crystal  symmetry  case  method  volume [Å³/atom]  measured
ordered Mg0.5Zn0.5O  P3m1, trigonal  -2.25% (0001) biaxial strain  PBEsol+D3(BJ)  11.4  -
Pt7Ni  P2/m  -2% biaxial strain in the (001) plane  GGA-PBEsol  14.3  -
La2FeTiO6  P4/mmm, tetragonal  under 1.5 GPa pressure  MACE-MPA-0 (machine-learned potential)  12.3  -
Nd2CoO4  I4/mmm  -  MACE-MPA-0 (machine-learned potential)  13.2  -
ZrTiN2  P4/mmm  -  GGA-PBE  11.0  -
Zr4ZnGeC2  P-6m2, hexagonal  +1.2% strain applied along the [11-20] axis  GGA-PBE  17.0  -
SrPbTi2O6  Pmm2, orthorhombic  -2.25% (010) biaxial strain  GGA-PBEsol  11.8  -
ZrSi  P63/mmc  -  GGA-PBEsol  20.1  ZrSi (Cmcm): volume 17.49 Å³/atom (diffraction)
ordered NbAs0.25P0.75  C2, monoclinic  -  MACE-MPA-0 (machine-learned potential)  16.0  -
Nb3Ru2Al7  Fmmm, orthorhombic  -1.5% (100) biaxial strain  GGA-PBEsol  15.0  -
B4AsPN2  P-42m  -  vdW-DF-cx  9.2  -
TiCoAl2  Pmn21, orthorhombic  -  GGA-PBEsol  13.6  -
ordered MgS0.5Te0.5  P3m1, trigonal  -  DFT-LDA  27.4  -
ordered CoGe0.25Si0.75  R3, rhombohedral  under 7.5 GPa pressure  r²SCAN  10.6  -
ordered Ge0.5Si0.5O2  Cmmm, orthorhombic  -1% strain applied along the [100] axis  GGA-PBEsol  8.6  -
Sc2GeTiO7  Cm  -  MACE-MPA-0 (machine-learned potential)  13.2  -